Computed values

[PBEsol] ordered Ga0.125Al0.875As0.5Sb0.5 (R3m): lattice constant a = 4.179 Å, lattice constant c = 82.05 Å
[r2SCAN] Ru1 Sn2 (I4/mcm): lattice constant a = 6.386 Å, lattice constant c = 5.777 Å [expt.: a = 6.389, c = 5.693 Å (diffraction)]